First-principles data

TaV₅Rh₂ in P4̄m2, #115, ε_biax = -1% in the (001) plane by BEEF-vdW => strain energy per atom 4.374 meV per atom, mean in-plane stress σ_∥ (positive = tensile) -4.721 GPa
Y₃Mn₃Zn₂N₂ in R3̄m, #166 by r²SCAN => ρ_calc 5.754 g/cm3, average nearest-neighbor distance 2.332 angstrom, lattice parameter a 6.308 angstrom, c-axis lattice parameter 29.66 angstrom, avg. NN distance at the Mn site (2 neighbors) 2.073 angstrom
CdZrN₂ in P3m1, #156 by HSE06 => lowest Γ-point phonon frequency excluding acoustic modes (imaginary reported as negative) 76.65 cm⁻¹
FeSbSe in P21/c, -1.2% biaxial strain in the (001) plane by PBEsol => calculated band gap 0.57 eV
Mn₅Fe in Cm, #8, ε_biax = -1.6% in the (100) plane by HSE06 (remark: doubtful: the cells may differ in a second way, such as a distortion that only some of them made, so their differences needn't come from the stated change) => density of states within about 0.2 eV of the Fermi energy 0.518 states/eV per atom, strain energy per atom 10.12 meV per atom, mean in-plane stress σ_∥ (positive = tensile) -7.500 GPa
Pd₂B in Pnnm, #58, under 4 GPa by r²SCAN => density of states within about 0.4 eV of the Fermi energy 0.249 states/eV per atom
ordered Hf₀.₂₅Zr₀.₂₅Ti₀.₅O₂ in Cm, #8, (001) plane strained biaxially by -2.4%, remaining dimensions unchanged by PBEsol => electron effective mass 0.90 m₀
Ga₄B₃Sb₇ in R3, #146 by MVS => calculated band gap 1.04 eV
TaWV₂S₈ in P3m1, #156 by rVV10 => stiffness matrix element C13 11.58 GPa, stiffness matrix element C33 55.82 GPa, stiffness matrix element C44 9.01 GPa, maximum spin magnetic moment on a single atom 0.829 μB, Hill-averaged Poisson ratio 0.274
Ga3AlNP3 in Pmm2 by PET-OMat-S (machine-learned potential) => isotropic shear modulus μ (Hill approximation) 56.99 GPa, E_Hill 141.3 GPa, Hill-averaged Poisson ratio 0.240, empirically estimated Vickers hardness 8.605 GPa, longitudinal wave speed c_L in a polycrystal 6.485 km/s, shear sound speed (polycrystalline) 3.794 km/s
ScAgCd2 in Fm-3m by PBEsol (remark: without LO-TO splitting) => highest Γ-point phonon frequency 213 cm⁻¹
KSnAs in P6₃mc, #186, ε_biax = -2% in the (101̄0) plane by r²SCAN => c-axis lattice parameter 12.55 angstrom, ρ_calc 4.186 g/cm3, average nearest-neighbor distance 2.895 angstrom, minimum first-shell coordination distance d_min of Sn 2.710 angstrom, longest Sn–X distance (X = first-shell neighbor) 2.738 angstrom, strain component in the direction normal to (101̄0) 1.180 % [measured: unstrained KSnAs (P63mc): a = 4.103, c = 12.845 Å (diffraction)]